- EuCu [Pm$\bar{3}$m]: DFT (LDA) (remark: doubtful) near-Fermi-level density of states (DOS, window half-width ≈ 0.2 eV) 1.454 states/eV per atom, spin polarization near the Fermi level 46.07 %
- Cu$_5$Al$_3$ [P$\bar{6}$m2]: EAM (force field) (remark: without LO-TO splitting) maximum zone-center phonon frequency (no LO-TO splitting) 313 cm-1
- AgInAsCl [I2$_1$2$_1$2$_1$], -2% biaxial strain in the (001) plane: optB88-vdW atomic volume 28.4 Å³/atom
- La$_2$Lu$_2$N$_3$F$_3$ [Pm]: DFT-r2SCAN calculated band gap E$_g$ 1.56 eV
- GeMnO$_3$ [R$\bar{3}$]: DFT-HSE06 maximum local spin moment 2.964 Bohr magnetons [lab value: GeMnO3 (orthopyroxene (enstatite type), Pbca): ordered moment 4.27 μB (for Mn, 1.1 K, second Mn sublattice, neutron diffraction)]
- HfNi$_2$Si$_2$ [I4/mmm]: r²SCAN+rVV10 atomic volume 13.2 Å³/atom
- Ni$_2$Cu$_3$Ag$_3$ [P$\bar{6}$m2]: DFT (LDA) (remark: doubtful: it includes the strain energy of another functional's geometry) formation enthalpy 0.35 eV per atom
- ordered Ga$_{0.5}$Al$_{0.5}$As [P3m1]: DFT-PBEsol wavenumber of the lowest-lying optical phonon at the Brillouin zone centre (negative if imaginary) 59.83 cm-1
- GeSi$_5$ [Imm2], +2% uniaxial strain along [001]: DFT-PBEsol wavenumber of the lowest-lying optical phonon at the Brillouin zone centre (negative if imaginary) 112.8 cm-1
- Pd$_2$Au$_3$Ag [C2/m], -0.5% biaxial strain in the (001) plane: vdW-DF2 atomic volume 19.4 Å³/atom
- PtInSn [F-43m]: DFT-PBEsol incompressibility 107 GPa
- ordered W$_{0.25}$Mo$_{0.75}$ [Pmma]: PET-MAD-S 1.6 (machine-learned potential) formation enthalpy 0.00 eV per atom
- tetragonal ZrOS [P4/nmm]: DFT (LDA) atomic volume 13.1 Å³/atom [lab value: ZrOS (P213): volume 15.40 Å³/atom (diffraction)]
- Mo$_6$AgPt [Pm$\bar{3}$]: DFT-PBE (remark: doubtful: it includes the strain energy of another functional's geometry) formation enthalpy 0.17 eV per atom
- ordered GaTe$_{0.5}$S$_{0.5}$ [R$\bar{3}$m]: DFT-PBEsol formation enthalpy -0.28 eV per atom
- Nb$_4$Co$_7$Cu [P2/m], +1.5% uniaxial strain along [001]: DFT-r2SCAN near-Fermi-level density of states (DOS, window half-width ≈ 0.4 eV) 1.425 states/eV per atom
- A-type La$_2$O$_3$, -3% biaxial strain in the (0001) plane: r²SCANh+D4 calculated E$_g$ (direct) 5.181 eV [lab value: La2O3 (C-form, Ia-3): optical gap 5.6 eV (film, onset of strong absorption, UV absorption edge)]
- cubic SrMnO$_3$: AM05 (remark: not the ground state; doubtful) near-Fermi-level density of states (DOS, window half-width ≈ 0.2 eV) 0.352 states/eV per atom, spin polarization near the Fermi level 97.82 %
- Cd4HgS5 [P3m1], +1.6% uniaxial strain along [0001]: Stillinger-Weber (force field) strain energy 2.066 meV/atom, σ (uniaxial, tension positive) 1.665 GPa
- TiSnS$_4$ [Imma]: SevenNet-l3i5 (machine-learned potential) Hill-averaged shear modulus G$_H$ 20.65 GPa, Hill-averaged Young's modulus 52.70 GPa
- ordered InGa$_{0.5}$Al$_{0.5}$S$_3$ [P$\bar{6}$m2], at 1 GPa: PET-OMat-S+D3(BJ) (machine-learned potential) atomic volume 20.5 Å³/atom
- K$_3$CrV$_2$O$_8$ [P$\bar{3}$m1]: PBE+U formation enthalpy -2.39 eV per atom
- W4S3Se5 [P3m1]: rev-vdW-DF2 (remark: doubtful) CBM effective mass 0.44 mₑ
- SnSSe [P2$_1$/m], +1.6% biaxial strain in the (100) plane: PBE+D3(BJ) unit cell dimension a 5.809 Å, cell parameter along the b axis 3.818 Å, cell parameter along the c axis 6.596 Å, calculated density 5.216 g/cm³, mean nearest-neighbour distance 2.647 Å, minimum first-shell distance around Sn 2.604 Å
- wurtzite CdTe [P6$_3$mc]: HSEsol calculated band gap E$_g$ 1.30 eV [lab value: CdTe (P63mc): band gap 1.47 eV (film, UV-Vis absorption)]
- YInGa2O6 [R3]: DFT-PBEsol atomic volume 11.2 Å³/atom
- HgIn$_2$Te$_4$ [Aem2]: DFT-PBEsol atomic volume 34.4 Å³/atom [lab value: HgIn2Te4 (I-4): volume 33.81 Å³/atom (diffraction)]
- IrPtSi$_2$ [Pmm2]: PET-OMat-S (machine-learned potential) wavenumber of the lowest-lying optical phonon at the Brillouin zone centre (negative if imaginary) 45.27 cm-1
- Li2TaNbS6 [R3], -1% biaxial strain in the (0001) plane: DFT-PBE (remark: without LO-TO splitting) maximum zone-center phonon frequency (no LO-TO splitting) 444 cm-1
- BaRhAgAs$_2$ [I$\bar{4}$m2], +3% biaxial strain in the (001) plane: SCAN near-Fermi-level density of states (DOS, window half-width ≈ 0.2 eV) 0.546 states/eV per atom
- Na$_2$TaSbO$_6$ [R$\bar{3}$]: DFT-PBE CBM effective mass 0.46 mₑ
- MnNiF$_4$ [Cmmm], -2.4% uniaxial strain along [100]: DFT-PBEsol largest Ni–ligand distance in the first coordination shell 2.028 Å, strain averaged over the two transverse directions 0.496 %